Calculated properties

Compound  Space group  experiment  Functional  Calculated energy gap [eV]
B4C  P-1  B4C (rhombohedral, R-3m): band gap = 2.1 eV (298 K, listed as direct)  DD-r²SCANH  4.03
orthorhombic LiB13C2  Imma  -  DD-r²SCANH  3.64
hexagonal YLuO3  P63/mmc  -  HSE06  4.81
pure-silica chabazite (SiO2)  R-3m  SiO2 (phase not stated): band gap = 9.0 eV (300 K)  HSE06  7.55
monoclinic TiGaZnN3  Cc  -  DD-RSH-CAM with spin-orbit coupling  4.35
tetragonal Al5Zn4Mg6Na5S20  I-4  -  DD-r²SCANH with spin-orbit coupling  5.17
γ-magnesium orthogermanate  -  Mg2GeO4 (spinel, Fd-3m): optical gap = 5.1 eV (film, spectroscopic ellipsometry)  DD-r²SCANH with spin-orbit coupling  7.06
orthorhombic Te2SeO7  Pmn21  -  DD-RSH-CAM with spin-orbit coupling  5.80
trigonal InGeSbO6  P321  -  HSE06  3.51
PdHf3O8  Pnc2  -  r2SCAN  1.06
tetragonal WAl2O6  P42/mnm  -  HSE06  3.05
delafossite CuGaO2  R-3m  band gap = 2.55 eV (powder, optical absorption)  DD-RSH-CAM with spin-orbit coupling  3.17
tetragonal Zn7Be5P8  P-4m2  -  r2SCAN  1.09
ThCr2Si2-type Ir2YSi2  -  Ir2YSi2 (P4/nmm): band gap = 0 eV (a metal, no gap)  r2SCAN  0.00
triclinic WTe3O12  P-1  -  DD-RSH-CAM with spin-orbit coupling  4.57
trigonal Mg4As2O9  P-3c1  -  r2SCAN  4.22